Calculated properties

Calculations on In5NP3As (No. 44) with PET-OMat-S (machine-learned potential) yield a heat of formation of -0.10 eV atom⁻¹.

Calculations on antiperovskite Mn3GaC (on the lattice of Mn3GaN) with PBE yield a mean nearest-neighbour distance of 2.041 Å and an average C-site bond length (6 nearest neighbors) of 1.884 Å.

With PBEsol, we obtain for Li2H2OTe (No. 6) a volume per atom of 13.0 Å3/atom.

Calculations on Cu2TiO4 (No. 227) (at 10 GPa) with PBEsol yield a unit-cell parameter a of 8.205 Å, a volumetric mass density of 5.747 g/cm³, a mean nearest-neighbour distance of 1.881 Å and an average Cu-site bond length (6 nearest neighbors) of 2.024 Å.

With BLYP, we obtain for Li3CrS4 (P-43m) a net magnetization of 0.12 μ_B/atom.

Calculations on Ga3As2N (No. 9) with PBEsol yield a volume per atom of 18.1 Å3/atom.

With PBE+D3(BJ), we obtain for Ta2NiS5 (Cmcm) (-0.5% biaxial strain in the (010) plane) a volume per atom of 18.8 Å3/atom.

Calculations on ordered Sn0.25Ge0.75Se0.5Te0.5 (No. 6) with rev-vdW-DF2 yield a volume per atom of 26.7 Å3/atom.

With HSE06, we obtain for γ-Sn3N4 a theoretical direct gap Eg,dir of 1.583 eV. Experiment gives it a band gap of 1.6 eV (powder, soft X-ray absorption and emission spectroscopy).

Calculations on ordered Ga0.5Al0.5Sb (No. 156) with MACE-MPA-0 (machine-learned potential) (remark: without LO-TO splitting) yield a highest-frequency Γ mode without LO–TO splitting of 279 cm-1.

Calculations on Zr3HfTi4Si8 (Pmm2) with PBE yield a volumetric mass density of 5.466 g/cm³, a mean nearest-neighbour distance of 2.661 Å, a unit-cell parameter a of 3.774 Å, a lattice parameter b of 7.573 Å, a unit-cell parameter c of 9.231 Å and an average Hf-site bond length (12 nearest neighbors) of 2.936 Å.

Calculations on a sheet of SnSiSSe3 with HSE06 (remark: doubtful) yield an ionization energy of 6.10 eV.

With r2SCAN, we obtain for ordered AgTa0.5Nb0.5O3 (No. 148) a frequency of the lowest Γ-point optical mode (negative values denote imaginary frequencies) of -128.1 cm-1, an ε∞ (isotropic average) of 6.491 and a long-wavelength refractive index n∞ averaged over polarisation directions of 2.548.

With PBEsol, we obtain for In5Sb4Bi (R3m) (+2.25% uniaxial strain along [0001], other dimensions held) a mean nearest-neighbour distance of 2.855 Å, a shortest bond length from Sb to its first coordination sphere of 2.849 Å and a distance from Sb to its farthest first-shell neighbor of 2.865 Å.

With EAM (force field), we obtain for TaW2 (No. 69) (-1% uniaxial strain along [100]) a volume per atom of 16.4 Å3/atom.

Calculations on ordered Na0.5Li0.5NbO3 (No. 146) (-2.4% uniaxial strain along [0001]) with MACE-MPA-0 (machine-learned potential) yield a strain energy per atom of 3.253 meV per atom and a σ_uniaxial (tensile > 0) of -3.618 GPa.

Calculations on RbLuSbI (R3m) (at 4 GPa) with PBEsol yield a conduction-band effective mass of 0.50 m_e.

Calculations on Sr2NbTiO6 (No. 123) with WC yield an electronic DOS in a window of about ±0.2 eV centered on the Fermi energy of 0.188 states/eV per atom.

With HSE06@PBE, we obtain for lonsdaleite Si (+1% biaxial strain in the (10-10) plane, other dimensions held) a theoretical VBM–CBM gap of 0.94 eV. In the lab, unstrained Si (4-layer polytype, P63/mmc) shows a band gap of 1.2 eV (optical transmission).

With LDA, we obtain for NbOCl3 (P42/mnm) (at 4.5 GPa) a theoretical direct gap Eg,dir of 2.313 eV.

With r2SCAN, we obtain for LuLaCrGa6 (No. 216) a net magnetization of 0.26 μ_B/atom.

Calculations on BaPtSb (No. 187) with r2SCAN (remark: without LO-TO splitting) yield a highest-frequency Γ mode without LO–TO splitting of 173 cm-1.

With MACE-MPA-0 (machine-learned potential), we obtain for TiMoSi4 (No. 22) (-2% uniaxial strain along [100]) a strain energy per atom of 5.669 meV per atom and a σ_uniaxial (tensile > 0) of -6.760 GPa.

Calculations on HfGe2SiO8 (No. 10) with SevenNet-l3i5 (machine-learned potential) yield a heat of formation of -2.27 eV atom⁻¹.

Calculations on LiZr3Se6 (No. 164) with PBE+D3(BJ) yield a theoretical VBM–CBM gap of 0.00 eV.

Calculations on Na2OsCl3Br3 (No. 42) with PBE (remark: doubtful: it includes the strain energy of another functional's geometry) yield a heat of formation of -0.92 eV atom⁻¹.

Calculations on TiHf2NbO8 (No. 12) with BLYP yield a highest spin moment of any atom of 0.521 Bohr magnetons.

With PET-OMat-S (machine-learned potential), we obtain for Ge2SnN4 (No. 6) a frequency of the lowest Γ-point optical mode (negative values denote imaginary frequencies) of -68.05 cm-1.

With PBEsol, we obtain for Si2CGe (No. 31) (+0.75% biaxial strain in the (001) plane) a volume per atom of 14.9 Å3/atom.

Calculations on ordered Sc0.5Al0.25Ga0.25N (No. 156) with PBEsol yield a volume per atom of 12.5 Å3/atom.

Calculations on PtNi3Si4 (Pm) (+1% biaxial strain in the (001) plane) with PBE yield an electronic DOS in a window of about ±0.2 eV centered on the Fermi energy of 0.278 states/eV per atom, a strain energy per atom of 2.194 meV per atom and a half-trace of the in-plane stress tensor (compression negative) of 2.727 GPa.

Calculations on Au4CuAl5 (No. 187) with PBE (remark: doubtful: it includes the strain energy of another functional's geometry) yield a heat of formation of -0.18 eV atom⁻¹.